We ran r2SCAN on Ba2ScNbO6 (space group P4/mmm) and found that its energy of formation is -3.37 eV/atom.

When ThIrGa3 (space group I4mm) is calculated with r2SCAN, the energy of formation is -0.73 eV/atom.

We ran PBE on NiRhAl2 (space group Fm-3m) and found that its energy of formation is -0.81 eV/atom.

When Rb2PtH6 (space group Fm-3m) is calculated with r2SCAN, the energy of formation is -0.47 eV/atom.

In the lab, AuAl2 (Fm-3m) shows a formation enthalpy of -30.2 kcal/mol, or -0.437 eV/atom (298 K). When purple plague (AuAl2) (space group Fm-3m) is calculated with PBE, the energy of formation is -0.43 eV/atom.

When spinel CdCo2O4 is calculated with r2SCAN, the energy of formation is -1.32 eV/atom.

In experiments on LaCoO3 (R-3c), the formation enthalpy is -1232 kJ/mol (powder, 298.15 K, acid solution calorimetry). We ran r2SCAN+U on LaCoO3 (space group P21/m) and found that its energy of formation is -2.50 eV/atom.

We ran r2SCAN on Li6SnGe2O9 (space group C2/m) and found that its energy of formation is -2.10 eV/atom.

Measurements on AgInTe2 (I-42d) find a formation enthalpy of -115 kJ/mol, or -0.298 eV per atom (at 298 K, by electromotive force measurements). When AgInTe2 (space group I-42d) is calculated with r2SCAN, the energy of formation is -0.38 eV/atom.

We ran r2SCAN on Cd2GeO4 (space group Pna21) and found that its energy of formation is -1.54 eV/atom.

We ran r2SCAN+rVV10 on TlSnCl5 (space group C2/m) and found that its energy of formation is -1.26 eV/atom.

When GdScPd (space group P-62m) is calculated with r2SCAN, the energy of formation is -0.59 eV/atom.